RuCo₂Ir₂ZnGa₂ (space group P4mm, tetragonal) by MACE-MPA-0 (machine-learned potential) => mean atomic volume 13.3 A^3/atom
NbCo₂Pb (space group Fm3̄m, cubic), cell parameters taken from NbCo₂Sn by HSE => DOS within ~0.2 eV of E_F 0.205 states/eV per atom, DOS spin polarization near E_F 98.05 %, largest on-site spin moment 1.564 μB
InGa₃P₂As₂ (space group R3m, rhombohedral) by GGA-PBEsol => enthalpy of formation -0.28 eV/atom
β-InSe (space group P6₃/mmc, hexagonal), under an applied pressure of 2 GPa by r²SCAN+D3(BJ) => lowest optical phonon frequency at Γ (imaginary shown as negative) 23.48 cm-1
BaSrCa₄P₂Bi₂ (space group P4mm, tetragonal), P4mm site ordering, fraction of unlike pairs = 0% by HSE => mean atomic volume 36.9 A^3/atom
V₂MoGe₂ (space group P4/mbm, tetragonal), under biaxial strain of +1% in the (110) plane by vdW-DF3-opt1 => DOS within ~0.2 eV of E_F 0.923 states/eV per atom
U₂PtC₂ (space group I4/mmm, tetragonal) by MACE-MPA-0 (machine-learned potential) => polycrystalline shear modulus in the Voigt-Reuss-Hill approximation 59.76 GPa, E_Hill 159.7 GPa, C11 228.1 GPa, C12 160.3 GPa, C13 101.8 GPa, C33 274.9 GPa
KFeO₃ (space group Pm3̄m, cubic) by r²SCAN => mean atomic volume 11.0 A^3/atom
C₁₀H₁₆N₂O₂ (space group P1̄, triclinic), under an applied pressure of 1 GPa by vdW-DF-cx => mean atomic volume 7.4 A^3/atom; vs lab value: C10H16N2O2 (P-1) at ambient pressure: volume 8.25 Å³/atom (150 K, diffraction)
CsIF₆ (space group R3̄m, rhombohedral) by HSE => enthalpy of formation -1.94 eV/atom
TiCr₅Ga₂ (space group P4̄m2, tetragonal) by LAK (remark: doubtful: it includes the strain energy of another functional's geometry) => enthalpy of formation 0.32 eV/atom
V₂MnIr₉ (space group P4/mmm, tetragonal) by r²SCAN (remark: not the ground state) => mean atomic volume 13.9 A^3/atom
NbTe₃ (space group Cmcm, orthorhombic) by rVV10 => mean atomic volume 27.9 A^3/atom
MgGa6Al (space group P4/mmm), at 2.5 GPa by r²SCAN+rVV10 => calculated band gap 0.00 eV
epsilon-Ti₂N (space group P4₂/mnm, tetragonal), under biaxial strain of +1.2% in the (100) plane by rVV10 => DOS within ~0.2 eV of E_F 0.511 states/eV per atom, elastic strain energy 3.528 meV atom⁻¹, mean biaxial stress (tension positive) 3.752 GPa
Sc₅Sb₄S (space group Immm, orthorhombic), -0.8% strain applied along the [010] axis by r²SCAN => DOS within ~0.2 eV of E_F 0.260 states/eV per atom, elastic strain energy 0.852 meV atom⁻¹, longitudinal stress in uniaxial tension (+) or compression (−) -1.345 GPa